Computed values

According to HSE, CuAgZnSiSTe3 [P1] (+1.6% biaxial strain in the (001) plane) has a unit cell dimension a of 5.961 Å, a cell parameter along the b axis of 6.004 Å, a c-axis lattice parameter of 7.178 Å, a crystallographic density Dx of 5.354 g/cm3, a mean distance to the closest neighbouring atom of 2.415 Å and a smallest first-neighbour distance of silver of 2.539 Å.
According to r²SCAN, Rb2InBiI6 [R3] (at 1 GPa) has a unit cell dimension a of 8.793 Å, a c-axis lattice parameter of 20.21 Å, a crystallographic density Dx of 4.625 g/cm3 and a mean distance to the closest neighbouring atom of 3.198 Å.
According to r²SCAN, Ba2CaTe3 [P-3m1] has a unit cell dimension a of 4.830 Å, a c-axis lattice parameter of 11.88 Å, a crystallographic density Dx of 4.827 g/cm3 and a mean distance to the closest neighbouring atom of 3.386 Å.
At the r²SCAN level, Au2HPS4 [P1] (+3% isotropic strain within the (001) plane) shows a unit cell dimension a of 6.343 Å, a cell parameter along the b axis of 6.353 Å, a c-axis lattice parameter of 6.298 Å, a crystallographic density Dx of 4.582 g/cm3, a mean distance to the closest neighbouring atom of 1.945 Å and a smallest first-neighbour distance of hydrogen of 1.352 Å.
At the r²SCAN level, AgCu8 [I4/mmm] (+1.6% isotropic strain within the (001) plane) shows a unit cell dimension a of 2.687 Å, a c-axis lattice parameter of 30.44 Å, a crystallographic density Dx of 9.313 g/cm3, a mean distance to the closest neighbouring atom of 2.514 Å, a smallest first-neighbour distance of silver of 2.687 Å and a d_max from Ag to its first coordination shell of 2.730 Å.
Experimentally, SiC (F-43m) has a = 4.36 Å (3C, 298 K) and a density of 3.2 g/cm³ (β, powder). At the r²SCAN level, 3C-silicon carbide [F-43m] shows a unit cell dimension a of 4.356 Å, a crystallographic density Dx of 3.221 g/cm3, a mean distance to the closest neighbouring atom of 1.886 Å and a mean bond length at the C site for 4-fold coordination of 1.886 Å.
At the r²SCAN level, Ca4GeP [P4/mmm] shows a unit cell dimension a of 4.947 Å, a c-axis lattice parameter of 6.969 Å, a crystallographic density Dx of 2.569 g/cm3, a mean distance to the closest neighbouring atom of 3.018 Å and a mean bond length at the Ge site for 8-fold coordination of 3.037 Å.
Experiment gives unstrained TeO3 (R-3c) a = 4.896, c = 13.022 Å (diffraction) and a density of 5.1 g/cm³. At the r²SCAN level, TeO3 [R-3c] (+2.4% biaxial strain in the (0001) plane) shows a unit cell dimension a of 5.054 Å, a c-axis lattice parameter of 12.87 Å, a crystallographic density Dx of 6.144 g/cm3, a mean distance to the closest neighbouring atom of 1.918 Å, a smallest first-neighbour distance of tellurium of 1.918 Å and a d_max from Te to its first coordination shell of 1.918 Å.
At the HSE level, HgZnTe2 [I-42d] shows a unit cell dimension a of 6.358 Å, a c-axis lattice parameter of 12.65 Å, a crystallographic density Dx of 6.770 g/cm3, a mean distance to the closest neighbouring atom of 2.709 Å, a smallest first-neighbour distance of tellurium of 2.667 Å and a d_max from Te to its first coordination shell of 2.834 Å.
According to r²SCAN, Cs3RbLi2P2 [Pm] (uniaxial strain ε = -1.5% along [100]) has a unit cell dimension a of 6.467 Å, a cell parameter along the b axis of 6.308 Å, a c-axis lattice parameter of 7.098 Å, a crystallographic density Dx of 3.373 g/cm3, a mean distance to the closest neighbouring atom of 3.022 Å and a smallest first-neighbour distance of cesium of 3.632 Å.
At the r²SCAN level, Ti2Al [P63/mmc] shows a unit cell dimension a of 4.543 Å, a c-axis lattice parameter of 5.523 Å, a crystallographic density Dx of 4.128 g/cm3 and a mean distance to the closest neighbouring atom of 2.669 Å.
Experimentally, Re3N (P-6m2) has a = 2.811, c = 7.154 Å. According to r²SCAN, Re3N [P-6m2] has a unit cell dimension a of 2.814 Å, a c-axis lattice parameter of 7.127 Å, a crystallographic density Dx of 19.46 g/cm3 and a mean distance to the closest neighbouring atom of 2.289 Å.
At the r²SCAN level, Ba2Br5 [Ibam] (-1.5% isotropic strain within the (001) plane) shows a unit cell dimension a of 8.533 Å, a cell parameter along the b axis of 16.77 Å, a c-axis lattice parameter of 6.338 Å, a crystallographic density Dx of 4.938 g/cm3, a mean distance to the closest neighbouring atom of 3.220 Å and a smallest first-neighbour distance of bromine of 3.169 Å.
According to r²SCAN, Ba2Ag2S2Se [C2/m] has a unit cell dimension a of 14.89 Å, a cell parameter along the b axis of 4.462 Å, a c-axis lattice parameter of 6.312 Å, a crystallographic density Dx of 5.259 g/cm3, a mean distance to the closest neighbouring atom of 2.733 Å and a β (conventional cell) of 107.5 °.
Experimentally, RuS2 (laurite, Pa-3) at ambient pressure has a density of 6.211 g/cm³ (calculated from X-ray cell). Experimentally, RuS2 (pyrite, Pa-3) at ambient pressure has a = 5.59 Å. According to r²SCAN, laurite (ruthenium disulfide) (at 3 GPa) has a unit cell dimension a of 5.600 Å, a crystallographic density Dx of 6.247 g/cm3, a mean distance to the closest neighbouring atom of 2.229 Å, a smallest first-neighbour distance of ruthenium of 2.347 Å, a d_max from Ru to its first coordination shell of 2.347 Å and a dilatation ΔV/V of -1.572 %.
According to GGA-PBEsol, MoAlB4 [Immm] has a unit cell dimension a of 2.970 Å, a cell parameter along the b axis of 5.145 Å, a c-axis lattice parameter of 6.659 Å, a crystallographic density Dx of 5.425 g/cm3 and a mean distance to the closest neighbouring atom of 1.915 Å.
At the r²SCAN level, Mg3HgS4 [P-43m] shows a unit cell dimension a of 5.724 Å, a crystallographic density Dx of 3.558 g/cm3, a mean distance to the closest neighbouring atom of 2.465 Å, a smallest first-neighbour distance of sulfur of 2.451 Å and a d_max from S to its first coordination shell of 2.565 Å.
According to r²SCAN, LaFeCo2 [C2/m] has a unit cell dimension a of 7.070 Å, a cell parameter along the b axis of 4.082 Å, a c-axis lattice parameter of 5.612 Å, a crystallographic density Dx of 7.059 g/cm3, a mean distance to the closest neighbouring atom of 2.505 Å and a mean bond length at the Fe site for 6-fold coordination of 2.380 Å.
At the r²SCAN level, LaPdBi2 [P4/nmm] shows a unit cell dimension a of 4.698 Å, a c-axis lattice parameter of 10.01 Å, a crystallographic density Dx of 9.968 g/cm3 and a mean distance to the closest neighbouring atom of 3.061 Å.
According to r²SCAN, Ba2AuCu [R3m] (uniaxial strain ε = -1.2% along [1-100]) has a unit cell dimension a of 4.581 Å, a c-axis lattice parameter of 24.98 Å, a crystallographic density Dx of 5.823 g/cm3, a mean distance to the closest neighbouring atom of 2.993 Å, a smallest first-neighbour distance of gold of 2.645 Å and a d_max from Au to its first coordination shell of 2.662 Å.
At the HSE level, TaCoSi [F-43m] shows a unit cell dimension a of 5.573 Å, a crystallographic density Dx of 10.29 g/cm3, a mean distance to the closest neighbouring atom of 2.413 Å and a mean bond length at the Ta site for 4-fold coordination of 2.413 Å.
At the r²SCAN level, RhNiP [P4/nmm] shows a unit cell dimension a of 3.490 Å, a c-axis lattice parameter of 5.834 Å, a crystallographic density Dx of 8.998 g/cm3 and a mean distance to the closest neighbouring atom of 2.251 Å.
At the r²SCAN level, Au3Ag2 [C2/m] (at 2 GPa) shows a unit cell dimension a of 9.583 Å, a cell parameter along the b axis of 2.897 Å, a c-axis lattice parameter of 7.093 Å, a crystallographic density Dx of 15.61 g/cm3, a mean distance to the closest neighbouring atom of 2.883 Å and a smallest first-neighbour distance of silver of 2.882 Å.
According to r²SCAN, ZnInAl [P4/nmm] has a unit cell dimension a of 4.014 Å, a c-axis lattice parameter of 7.062 Å, a crystallographic density Dx of 6.047 g/cm3, a mean distance to the closest neighbouring atom of 2.697 Å and a mean bond length at the In site for 13-fold coordination of 3.181 Å.
Measurements on Cu3Al (Fm-3m) find a = 5.84 Å (β1, unstable phase, about 300 C). According to r²SCAN, beta1-Cu3Al has a unit cell dimension a of 5.782 Å, a crystallographic density Dx of 7.477 g/cm3, a mean distance to the closest neighbouring atom of 2.504 Å, a smallest first-neighbour distance of copper of 2.504 Å and a d_max from Cu to its first coordination shell of 2.504 Å.
According to r²SCAN, MgV4AlC2 [P-6m2] has a unit cell dimension a of 2.918 Å, a c-axis lattice parameter of 13.57 Å, a crystallographic density Dx of 4.631 g/cm3 and a mean distance to the closest neighbouring atom of 2.210 Å.
At the r²SCAN level, Zn5S3Te2 [C2] shows a unit cell dimension a of 12.67 Å, a cell parameter along the b axis of 5.674 Å, a c-axis lattice parameter of 8.970 Å, a crystallographic density Dx of 4.935 g/cm3, a mean distance to the closest neighbouring atom of 2.403 Å and a β (conventional cell) of 134.9 °.
At the GGA-PBEsol level, La2PSb [P4/mmm] shows a unit cell dimension a of 4.406 Å, a c-axis lattice parameter of 6.238 Å, a crystallographic density Dx of 5.905 g/cm3 and a mean distance to the closest neighbouring atom of 3.115 Å.
According to HSE, Fr3CsPt2H4 [Amm2] has a unit cell dimension a of 6.418 Å, a cell parameter along the b axis of 6.420 Å, a c-axis lattice parameter of 13.69 Å, a crystallographic density Dx of 7.043 g/cm3, a mean distance to the closest neighbouring atom of 2.286 Å and a mean bond length at the Fr site for 5-fold coordination of 3.237 Å.
According to r²SCAN, Ta5Ru [C2/m] (uniaxial strain ε = +3% along [010]) has a unit cell dimension a of 10.20 Å, a cell parameter along the b axis of 3.341 Å, a c-axis lattice parameter of 6.444 Å, a crystallographic density Dx of 16.09 g/cm3, a mean distance to the closest neighbouring atom of 2.791 Å and a smallest first-neighbour distance of tantalum of 2.786 Å.
When AlAsO4 (P3121) is measured, a = 5.04 Å (quartz type (C8)) and the density is 3.25 g/cm³. According to r²SCAN, alarsite (aluminum arsenate) has a unit cell dimension a of 5.034 Å, a c-axis lattice parameter of 11.27 Å, a crystallographic density Dx of 3.343 g/cm3 and a mean distance to the closest neighbouring atom of 1.687 Å.
At the r²SCAN level, Nb2VMn3 [P4/mmm] shows a unit cell dimension a of 2.989 Å, a c-axis lattice parameter of 8.980 Å, a crystallographic density Dx of 8.312 g/cm3, a mean distance to the closest neighbouring atom of 2.575 Å and a mean bond length at the V site for 8-fold coordination of 2.534 Å.